Q: What does r²SCAN+U give for NiCsF4 in P4/mbm, No. 127 (remark: the magnetic order is undecided)?
A: The net magnetic moment is 0.2 μB/atom.

Q: What does PBEsol give for Zr5Sn3C in P63/mcm?
A: The formation energy is -0.8 eV/atom.

Task: estimate the r2SCAN result for LiMg2Ir3 in P-62m.
Answer: net magnetic moment 0.0 μB/atom

Q: What does r2SCAN give for SrPt2Ge2 in I4/mmm?
A: The volume is 20 Å³/atom.

Task: estimate the HSE06 result for RhCuRb2Cl6 in Fm-3m, No. 225.
Answer: theoretical band gap 1.4 eV

Task: estimate the r2SCAN result for Tl2HfB2O6 in R-3m, No. 166.
Answer: formation energy -2.5 eV/atom

Q: What does HSE06 give for SmRbTe2 in R-3m, No. 166 (remark: 4f levels left out)?
A: The theoretical least direct gap is 2.77 eV.

Q: What does r2SCAN give for V3Ta2P in P6_3/mmc, No. 194?
A: The volume is 14 Å³/atom.

Task: estimate the r²SCAN+D4 result for PtBrCl in Cm.
Answer: formation energy -0.4 eV/atom

Task: estimate the r2SCAN result for Ta2ScRb2CsO8 in P-3m1, No. 164.
Answer: density 5.46 g/cm³, energy above competing phases 41 meV/atom and cohesive energy 6.06 eV/atom

Q: What does r2SCAN give for PdSe (palladium monoselenide) in P4_2/m, No. 84?
A: The shear modulus is 25 GPa and the Young's modulus is 69 GPa.

Task: estimate the HSE06 result for CaB2C4 in Amm2, No. 38.
Answer: theoretical band gap 0.3 eV

Task: estimate the r2SCAN result for ordered NiSn0.5Ge0.5 in Pmn2_1, No. 31.
Answer: formation energy -0.2 eV/atom

Q: What does PBE give for Ag2MgNd in Fm-3m, No. 225?
A: The volume is 23 Å³/atom.

Task: estimate the PBE result for Sn2RhTm2 in C2/m, No. 12.
Answer: volume 24 Å³/atom

Q: What does r2SCAN give for Sr2CmTaO6 in P2_1/c, No. 14?
A: The volume is 15 Å³/atom.

Task: estimate the HSE06 result for Au3KSe2 in P-3m1, No. 164.
Answer: theoretical least direct gap 2.64 eV, density 7.11 g/cm³ and energy above competing phases -40 meV/atom

Task: estimate the r2SCAN result for CaCoGe2 in Cmcm.
Answer: volume 18 Å³/atom

Q: What does HSE06 give for NpCm2O5 in R-3m, No. 166?
A: The theoretical band gap is 3.1 eV.

Q: What does r²SCAN+rVV10 give for tetragonal zircon BiVO4 in I41/amd?
A: The volume is 14 Å³/atom.
When it is measured, the volume is 14.63 Å³/atom (diffraction).

Q: What does PBE give for Sc2Gd2Ba3O9 in R32, No. 155?
A: The largest atomic moment is 6.76 μB, the magnetisation is 0.00 T and the lead of parallel spins over the best other order is -6 meV per magnetic atom.

Q: What does HSE06 give for NaSiH3 (silylsodium) in R3m, No. 160?
A: The theoretical least direct gap is 4.01 eV.

Task: estimate the r2SCAN result for Cs2OsCdH6 in Fm-3m.
Answer: net magnetic moment 0.0 μB/atom

Q: What does a study of an altermagnet's splitting in HSE06 (with r²SCAN's k-mesh correction) give for NiSeO4 (nickel(II) selenate) in Cmcm, No. 63 (remark: from a coarse k-mesh)?
A: The mean altermagnetic splitting in HSE06 is 0.016 eV.